First-principles data

## Z phase (NbCrN), -1% [001] uniaxial strain
HSE06 results
remark: without LO-TO splitting
highest zone-center phonon: 607 cm-1

## Ca2SF2 (space group P-3m1), +3% shear strain between [0001] and [1-100]
HSE06 results
remark: without LO-TO splitting
highest zone-center phonon: 332 cm-1

## tetragonal BaCu2BP (space group I4mm)
PBEsol results
remark: without LO-TO splitting
highest zone-center phonon: 458 cm-1

## orthorhombic Al3B2As5 (space group Imm2)
PBEsol results
remark: without LO-TO splitting
highest zone-center phonon: 602 cm-1

## Ti3ReAu2 (space group P4/mmm)
PBEsol results
remark: without LO-TO splitting
highest zone-center phonon: 302 cm-1

## cubic Fe-Ga-Sn compound FeGaSn (space group F-43m)
PBEsol results
remark: not the ground state; doubtful; without LO-TO splitting
highest zone-center phonon: 211 cm-1

## HgTe (space group P42/mnm), +1.5% biaxial strain in the (001) plane
r²SCAN results
remark: without LO-TO splitting
highest zone-center phonon: 132 cm-1
measured: HgTe (zinc blende, F-43m): highest zone-centre phonon 116 cm⁻¹ (film, 1.5 K, resonant Raman scattering)

## tetragonal Cd2GeSe4 (space group I-42m), +2.4% biaxial (001) strain at constant perpendicular cell length
PBEsol results
remark: without LO-TO splitting
highest zone-center phonon: 272 cm-1

## tetragonal GaAs (gallium arsenide) (space group P4/nmm)
rev-vdW-DF2 results
remark: doubtful: the pseudopotential, basis or grid may have caused an error; without LO-TO splitting
highest zone-center phonon: 219 cm-1
measured: GaAs (F-43m): highest zone-centre phonon 269.1 cm⁻¹ (polycrystal, 295 K, micro-Raman)

## cubic CaO2 (calcium peroxide) (space group Pa-3)
LDA results
remark: without LO-TO splitting
highest zone-center phonon: 923 cm-1

## rhombohedral TlPF6 (thallium hexafluorophosphate) (space group R-3m)
PET-MAD-S 1.6 (machine-learned potential) results
remark: without LO-TO splitting
highest zone-center phonon: 793 cm-1

## tetragonal VSb2 (vanadium diantimonide) (space group I4/mcm), -3% biaxial (110) strain at constant perpendicular cell length
PBEsol results
remark: without LO-TO splitting
highest zone-center phonon: 286 cm-1

## B2 RhAl (space group Pm-3m), -2% uniaxial strain along [110]
PBEsol results
remark: without LO-TO splitting
highest zone-center phonon: 309 cm-1

## trigonal ReSSe (space group P3m1)
r2SCAN+D3(BJ) results
remark: without LO-TO splitting
highest zone-center phonon: 390 cm-1

## orthorhombic Ta-Mo compound TaMo5 (space group Cmmm), at 10 GPa
EAM (force field) results
remark: without LO-TO splitting
highest zone-center phonon: 289 cm-1

## Mg3CdS4 (space group P-4m2)
PBE0-1/3 results
remark: without LO-TO splitting
highest zone-center phonon: 403 cm-1

## hexagonal RhAs (rhodium monoarsenide) (space group P63/mmc), with the lattice vectors of RhSb
PBEsol results
remark: without LO-TO splitting
highest zone-center phonon: 174 cm-1

## LaSeF (space group R-3m)
PBEsol results
remark: without LO-TO splitting
highest zone-center phonon: 365 cm-1

## Mg3GaC (space group Pm-3m)
HSE06 results
remark: without LO-TO splitting
highest zone-center phonon: 559 cm-1

## monoclinic ordered In0.5Al0.5S (space group C2/c)
PBEsol results
remark: without LO-TO splitting
highest zone-center phonon: 493 cm-1

## orthorhombic tantalum niobium silicide TaNbSi (space group Fmmm)
PBEsol results
remark: without LO-TO splitting
highest zone-center phonon: 428 cm-1

## Pb2Mg2S3Se (space group R-3m), on the lattice of Pb2Cd2S3Se
PET-OMAD-S (machine-learned potential) results
remark: without LO-TO splitting
highest zone-center phonon: 304 cm-1

## orthorhombic tin germanide SnGe5 (space group Imm2), +3% isotropic strain within the (010) plane
LDA results
remark: without LO-TO splitting
highest zone-center phonon: 270 cm-1

## tetragonal Rb2Mg2AsSb (space group P4mm)
N12 results
remark: without LO-TO splitting
highest zone-center phonon: 269 cm-1